1. V3Pb (space group P63/mmc): PET-OMat-S (machine-learned potential) atomic volume 16.5 Å³/atom; vs measured: V3Pb (Pm-3n): volume 15.04 Å³/atom (diffraction)
2. Mg6ZnO7 (space group R-3m), biaxial ε∥ = +2.4%, (0001) plane: DFT (PBE) strain component in the direction normal to (0001) -0.965 %
3. Gd2InSbO7 (space group Imma): PBE+U total magnetic moment per atom 1.27 Bohr magnetons per atom
4. TaNbN2 (space group Pm): DFT (PBEsol) density of electronic states g(E) within roughly 0.4 eV on either side of the Fermi level 0.134 states/eV per atom
5. GeSiS2Se2 (space group P1), ordered, space group P1, 67% unlike pairs: PET-OMAD-S (machine-learned potential) energy difference ΔE with respect to the C2 arrangement having 67% dissimilar-atom pairs -0.034 meV/atom
6. Si2GeO6 (space group C222), +2% biaxial strain in the (001) plane: DFT (LDA) electron band mass 0.54 m_e
7. Re2SSe3 (space group P-3m1): DFT (r2SCAN) density of electronic states g(E) within roughly 0.4 eV on either side of the Fermi level 0.676 states/eV per atom
8. SnSi4Ge5 (space group I-4), uniaxially strained by +2% along [100], zero transverse strain: DFT (PBEsol) reciprocal of the direction-averaged inverse hole effective mass 0.122 m_e, strain energy per atom 3.591 meV/atom, applied uniaxial stress (σ > 0 for tension) 2.578 GPa